In the lab, unstrained BaRuO3 (R-3m) shows a volume of 13.78 Å³/atom (diffraction). We ran PET-MAD-S 1.6 (machine-learned potential) on BaRuO3 (P63mc) (+3% biaxial strain in the (10-10) plane) and found that its mean atomic volume is 15.3 Å³/atom. We ran EAM (force field) on TiMo4Al (C2/m, No. 12) (-0.75% [001] uniaxial strain) and found that its mean atomic volume is 16.1 Å³/atom. When CuAg3Hg2Si2S8 (P1, No. 1) (under 0.5 GPa) is calculated with HSE06 hybrid DFT, the mean atomic volume is 21.6 Å³/atom. When MnCu2Ga (F-43m) is calculated with DFT-LDA, the mean atomic volume is 11.9 Å³/atom. Experiment gives unstrained Pr2O3 (P321) a volume of 15.40 Å³/atom (diffraction). When Pr2O3 (P-3m1) (-2.4% biaxial strain in the (11-20) plane) is calculated with DFT (PBEsol), the mean atomic volume is 14.1 Å³/atom. We ran r2SCAN meta-GGA on Cu3AsTe4 (Pm, No. 6) and found that its mean atomic volume is 26.7 Å³/atom. We ran r2SCAN meta-GGA on LuScTe2 (P-3m1, No. 164) and found that its mean atomic volume is 26.4 Å³/atom. When FePO4 (P3121) at ambient pressure is measured, the volume is 13.66 Å³/atom (293 K, diffraction). We ran HSE06 hybrid DFT on FePO4 (iron phosphate) (I41/a, No. 88) (under 6 GPa) and found that its mean atomic volume is 8.9 Å³/atom. When Ga2TeSe (P63mc) (-1.6% biaxial strain in the (0001) plane) is calculated with r2SCAN+D3(BJ), the mean atomic volume is 26.8 Å³/atom. When CaFeRhP2 (F222, No. 22) (I-4m2 ordering) is calculated with DFT (PBEsol) (remark: doubtful: it relaxed to a cell whose proportions differ from the given one's by over 8%), the mean atomic volume is 14.6 Å³/atom. When Al2TeSe (P3m1, No. 156) is calculated with HSE06+D3, the mean atomic volume is 28.4 Å³/atom. We ran DFT (PBEsol) on RuAg4Cu5 (P3m1, No. 156) and found that its mean atomic volume is 13.9 Å³/atom. When HAlSO5 (C2/c, No. 15) is calculated with DFT (PBEsol), the mean atomic volume is 9.6 Å³/atom. When YAgSSe (P21, No. 4) (under 8 GPa) is calculated with AM05, the mean atomic volume is 20.1 Å³/atom. In the lab, MnB2 (P6/mmm) shows a volume of 7.93 Å³/atom (diffraction). We ran DFT-LDA on MnB2 (P6/mmm) (remark: not the ground state) and found that its mean atomic volume is 7.2 Å³/atom. We ran rVV10 on C17H15AsO4 (P1, No. 1) (remark: doubtful: the cell isn't fully relaxed) and found that its mean atomic volume is 9.5 Å³/atom. Experimentally, ZnS (F-43m) has a volume of 20.51 Å³/atom (diffraction). We ran Stillinger-Weber (force field) on zinc-blende ZnS (F-43m) and found that its mean atomic volume is 19.7 Å³/atom. As measured, unstrained Sr2Nb2O7 (Cmc21) has a volume of 13.58 Å³/atom (diffraction). When Sr2Nb2O7 (Cmc21) (-4.5% biaxial strain in the (001) plane) is calculated with PET-OMAD-S (machine-learned potential), the mean atomic volume is 13.2 Å³/atom. When In4Al3P5Bi2 (R3m, No. 160) is calculated with r2SCAN meta-GGA, the mean atomic volume is 21.5 Å³/atom. We ran r2SCAN meta-GGA on GaSc3N4 (Imm2) and found that its mean atomic volume is 12.9 Å³/atom. When CaLaAgSe3 (P21/m, No. 11) is calculated with r2SCAN meta-GGA, the mean atomic volume is 27.2 Å³/atom. We ran rev-vdW-DF2 on SnPt2SSe5 (P3m1) and found that its mean atomic volume is 22.0 Å³/atom. We ran DFT (PBEsol) on AlBN2 (P-4m2) (-1.5% biaxial strain in the (110) plane) and found that its mean atomic volume is 7.9 Å³/atom. We ran GFN1-xTB (tight binding) on SnGe5 (Cm, No. 8) (under 0.5 GPa) and found that its mean atomic volume is 25.3 Å³/atom.